| crystal | space group | case | method | remark | result | experiment |
|---|---|---|---|---|---|---|
| HfTiGeSi3 | C2 | - | optB88-vdW | - | density of states within about 0.2 eV of the Fermi energy 0.345 states/eV per atom | - |
| BaZrP2 | R-3m | - | PET-OMat-S (machine-learned potential) | - | arithmetic mean of the Voigt and Reuss shear moduli 43.65 GPa; isotropic Young's modulus in the Voigt–Reuss–Hill (VRH) scheme 108.9 GPa; elastic stiffness coefficient c11 121.2 GPa; elastic stiffness coefficient c12 36.07 GPa; elastic stiffness coefficient c13 50.18 GPa; elastic stiffness coefficient c33 135.7 GPa | - |
| BaSbAsO6 | P312 | pressure: 16 GPa | LDA | - | volume per atom 12.6 A^3/atom | - |
| BaNiZnH6 | P-6m2 | - | HSE06 | - | density of states within about 0.2 eV of the Fermi energy 0.082 states/eV per atom | - |
| Hf2Ti3MoN6 | P-3m1 | - | r²SCAN | - | formation energy from the elements -1.61 eV atom⁻¹ | - |
| Ti3Cu4 | I4/mmm | -1% uniaxial strain parallel to [001] | PBEsol+DMFT | - | largest lasting magnetic moment of any d shell in the paramagnetic regime 0.365 μ_B; largest instantaneous d-electron local moment 1.695 μ_B; mass enhancement m*/m 1.329 | - |
| BaSrIn4S4Se4 | C222 | pressure: 4 GPa | HSE12 | - | calculated smallest direct gap 3.461 eV | - |
| scheelite strontium tungstate | I41/a | -0.8% uniaxial strain parallel to [110] | AM05 | - | calculated VBM–CBM gap 4.41 eV | - |
| SiN2 | Pa-3 | +0.5% uniaxial strain along [110] | r2SCAN+D3(BJ) | without LO-TO splitting | highest optical phonon frequency at Γ 1028 cm^-1 | - |
| InSnBi | F-43m | at the lattice parameters of AgSnBi | sX-LDA | - | calculated VBM–CBM gap 0.00 eV | - |
| LaAu2Sn2 | I4/mmm | - | RPA@r2SCAN | - | formation energy from the elements -0.57 eV atom⁻¹ | - |
| NOBrF4 | I4cm | at 3 GPa | HSE06+D3 | - | cell parameter a 6.063 Å; mass per unit volume 3.249 g cm⁻³; average nearest-neighbour interatomic distance 1.651 Å; average nearest-neighbor distance at the 4-coordinate Br site 1.888 Å | - |
| ordered Sn0.5Si0.375Ge0.125 | Cm | - | BEEF-vdW | - | density of states within about 0.4 eV of the Fermi energy 0.061 states/eV per atom | - |
| RbLiZnO2 | C2/m | - | r²SCAN | - | cell parameter a 10.84 Å; b-axis length 3.380 Å; c 8.401 Å; mass per unit volume 4.623 g cm⁻³; average nearest-neighbour interatomic distance 2.147 Å; angle between the a and c axes of the conventional cell 117.7 deg | - |
| Ca2AgCd | P4/mmm | - | r2SCAN+SOC | - | formation energy from the elements -0.30 eV atom⁻¹ | - |
| Ba3Sc4O9 | R-3 | +3% biaxial strain in the (11-20) plane | HSE06 | - | calculated VBM–CBM gap 4.86 eV | - |
| Ta2Co3Cu | R-3m | - | PBEsol+DMFT | - | calculated VBM–CBM gap 0.00 eV | - |
| Hg4SSe2Te | Cmmm | - | LDA+U+SOC | - | density of states within about 0.2 eV of the Fermi energy 0.515 states/eV per atom | - |
| BaSr2O3 | Immm | - | PBEsol | - | formation energy from the elements -2.75 eV atom⁻¹ | - |
| GaAu2Sb | R-3m | - | BEEF-vdW | - | volume per atom 22.3 A^3/atom | - |
| ordered MoSi0.5Ge0.5 | Cmmm | - | PBEsol | - | transverse wave speed cT in a polycrystalline solid 2.658 km/s; elastic-constant Debye temperature TD 364.2 K | - |
| LiS8 | P-1 | pressure: 4.5 GPa | HSE06+D3(BJ) | - | density of states within about 0.2 eV of the Fermi energy 0.181 states/eV per atom | - |
| BaRu2Sb2 | I4/mmm | - | r²SCAN | - | formation energy from the elements -0.53 eV atom⁻¹ | - |
| BaHfF6 (barium hexafluorohafnate) | R-3m | - | DD-r2SCANH | - | calculated smallest direct gap 12.39 eV | - |
| NaCl-type gallium(II) telluride | - | - | HSE06 | without LO-TO splitting | highest optical phonon frequency at Γ 75 cm^-1 | GaTe (monoclinic layered, C2/m): highest zone-centre phonon = 283 cm⁻¹ (single crystal, 300 K, micro-Raman) |
| SrIn2PbCl6 | R3 | at the lattice parameters of CaIn2PbCl6 | HSE06 | - | calculated VBM–CBM gap 3.92 eV | - |
| PbGe3 | C2/m | - | HSE06 | - | calculated VBM–CBM gap 0.00 eV | - |
| Y2CuAl3 | Cm | - | rVV10 | doubtful: it includes the strain energy of another functional's geometry | formation energy from the elements -0.46 eV atom⁻¹ | - |
| Ag2WS4 (silver tungsten sulfide) | I-42m | +1% uniaxial strain parallel to [100] | r2SCAN+rVV10 | - | calculated smallest direct gap 1.851 eV | - |
| HgZn4SSe4 | R3m | - | r2SCAN+SOC | - | calculated smallest direct gap 0.582 eV | - |
| Te2O3F2 | P-1 | under biaxial strain of +2% in the (001) plane | HSE06+D3(BJ) | - | lowest ω_opt(Γ) (< 0 if imaginary) 76.17 cm^-1 | - |
| C4O6 | P21/c | pressure: 2 GPa | HISS | - | calculated smallest direct gap 6.029 eV | - |